Calculated properties

In the lab, MgSiN2 (Pna21) shows a density of 3140 kg/m³ (ceramic, 300 K).
Q: What does DFT (PBE) give for chalcopyrite magnesium silicon nitride (space group I4̄2d)?
A: The a-axis lattice constant is 4.623 Å, the cell length c is 8.078 Å, the mass density is 3.093 g cm⁻³, the average distance from each atom to its closest neighbor is 1.849 Å, the min. N–1NN distance is 1.763 Å and the longest N–X distance (X = first-shell neighbor) is 1.763 Å.

Task: estimate the DFT (r2SCAN) result for Ge3Si (space group P63mc) (+4.5% shear strain between [0001] and [1-100]).
Answer: lowest optical phonon frequency at Γ (imaginary shown as negative) 54.96 1/cm

Q: What does WC give for K₂P₄S₇ (space group C2/c)?
A: The theoretical smallest direct gap is 1.578 eV.

Task: estimate the DFT (PBEsol) result for V₃Cr₃Ga₂ intermetallic (space group Pmm2) (remark: doubtful: it includes the strain energy of another functional's geometry).
Answer: formation energy -0.14 eV/atom

Experimentally, NbN (Fm-3m) has a volume of 10.57 Å³/atom (diffraction).
Q: What does DFT (r2SCAN) give for NbN (space group Fm-3m)?
A: The average volume per atom is 10.7 A^3/atom.

Task: estimate the SevenNet-l3i5 (machine-learned potential) result for In₂PdSn intermetallic (space group P3m1).
Answer: average volume per atom 24.1 A^3/atom

Q: What does BLYP give for PtCuAl₅ intermetallic (space group Cm)?
A: The DOS near EF (about ±0.2 eV) is 0.327 states/eV per atom.

In experiments on PtAl (P213), the formation enthalpy is -199.9 kJ/mol (quoted from the de Boer and Pretorius compilations).
Q: What does DFT (r2SCAN) give for beta-PtAl?
A: The formation energy is -1.00 eV/atom.

Task: estimate the SevenNet-0 (machine-learned potential) result for MnCoSn (space group P63/mmc).
Answer: average volume per atom 14.7 A^3/atom

Q: What does DFT (PBE) give for Sr₂TiNbO₆ (strontium titanium niobium oxide) (space group P4/mmm)?
A: The formation energy is -3.01 eV/atom.

Q: What does DFT (LDA) give for cadmium chloride (space group R3̄m) (uniaxial strain ε = -0.75% along [11̄00])?
A: The strain energy per atom is 0.199 meV atom⁻¹ and the uniaxial stress (tension positive) is -0.371 GPa.

Task: estimate the DFT (r2SCAN) result for NbSiC2 (space group P3m1).
Answer: DOS near EF (about ±0.2 eV) 0.213 states/eV per atom

Q: What does DFT (PBE) give for HfNbGe₄ (hafnium niobium germanide) (space group F222) (under biaxial strain of -3% in the (001) plane)?
A: The average volume per atom is 16.4 A^3/atom.

Q: What does DFT (r2SCAN) give for KScSn₂O₆ (potassium scandium tin oxide) (space group P4/mmm)?
A: The effective mass of electrons is 0.29 m_e.

Q: What does DFT (PBE) give for CuSn₃ intermetallic (space group P6₃/mmc)?
A: The theoretical band-gap energy is 0.00 eV.

Task: estimate the DFT (PBE) result for HfZr intermetallic (space group P6̄m2).
Answer: a-axis lattice constant 3.215 Å, cell length c 5.120 Å, mass density 9.769 g cm⁻³ and average distance from each atom to its closest neighbor 3.162 Å

Q: What does revTPSS give for BaPbO₂ (barium lead oxide) (space group Pma2) (remark: doubtful: it includes the strain energy of another functional's geometry)?
A: The formation energy is -1.87 eV/atom.

Task: estimate the optB88-vdW result for RuSi₂ (ruthenium silicide) (space group Fm3̄m).
Answer: DOS near EF (about ±0.2 eV) 0.776 states/eV per atom and average Fermi velocity 5.376 10⁵ m/s

Task: estimate the DFT (PBE) result for La₃Ti₂N₃O₄ (space group I4̄m2) (uniaxial strain ε = +2% along [110]).
Answer: reciprocal of the direction-averaged inverse hole effective mass 0.581 m_e, strain energy per atom 3.666 meV atom⁻¹ and uniaxial stress (tension positive) 4.474 GPa

Task: estimate the DFT (LDA) result for GaAlSb₂ (gallium aluminum antimonide) (space group R3m).
Answer: shear modulus (VRH average) 33.22 GPa, Young's modulus E in the Hill approximation 83.25 GPa, C11 105.9 GPa, C12 34.14 GPa and C13 28.28 GPa

Q: What does PBE+D3(BJ) give for Mo₄S₃Se₄Te (space group Pm) (uniaxial strain ε = -1% along [010])?
A: The a-axis lattice constant is 5.639 Å, the b-axis length is 3.222 Å, the cell length c is 12.64 Å, the mass density is 6.675 g cm⁻³, the average distance from each atom to its closest neighbor is 2.467 Å and the min. Se–1NN distance is 2.520 Å.

Q: What does DFT (LDA) give for Ta₂SbVO₁₀ (space group Pm)?
A: The theoretical band-gap energy is 0.84 eV.

Task: estimate the DFT (r2SCAN) result for Ba2SrTi3O9 (space group Cmmm) (at 8 GPa).
Answer: longest Ti–X distance (X = first-shell neighbor) 1.978 Å and relative volume change -3.930 %

Q: What does hybrid DFT (HSE06) give for Al₂NP (space group P3m1)?
A: The theoretical smallest direct gap is 0.181 eV.

As measured, unstrained MgO (periclase, Fm-3m) has a shear modulus of 129.4 GPa (298 K, Voigt-Reuss-Hill average). As measured, unstrained MgO (rock-salt, Fm-3m) has a Young's modulus of 300 GPa.
Task: estimate the DFT (LDA) result for B3 magnesium oxide (lattice fixed to that of ZnO).
Answer: shear modulus (VRH average) 46.40 GPa, Young's modulus E in the Hill approximation 125.3 GPa, C11 164.4 GPa, C12 127.0 GPa and C44 83.81 GPa

Task: estimate the DFT (PBE) result for Hf2ZrTiN4 (space group P2/m) (+1% biaxial strain in the (001) plane).
Answer: longest N–X distance (X = first-shell neighbor) 2.284 Å and ε⊥ (normal to the (001) plane) -0.777 %

Task: estimate the WC result for InAlAsSb (space group Pmm2) (at 2 GPa).
Answer: DOS near EF (about ±0.2 eV) 0.387 states/eV per atom

Q: What does DFT (LDA) give for theta-alumina (space group C2/m) (shear strain of +3% between the [010] and [100] directions)?
A: The strain energy per atom is 3.172 meV atom⁻¹ and the shearing stress is 3.657 GPa.

Task: estimate the DFT (PBEsol) result for Y₂Zn₁₇ intermetallic (space group R3̄m) (uniaxial strain ε = +1.2% along [0001]).
Answer: avg. transverse strain εT -0.232 %

Q: What does DFT (LDA) give for PbCdS₂ (lead cadmium sulfide) (space group P4/mmm)?
A: The bulk elastic modulus is 74 GPa.

Q: What does PET-OMAD-S (machine-learned potential) give for Hf₂Ti₂CN₃ (space group Pmm2) (under biaxial strain of +1.5% in the (010) plane)?
A: The average volume per atom is 10.8 A^3/atom.

Task: estimate the WC result for Mn₄Zn₃Pd intermetallic (space group Im3̄m).
Answer: DOS near EF (about ±0.4 eV) 0.636 states/eV per atom and max. atomic spin moment ms 3.401 μB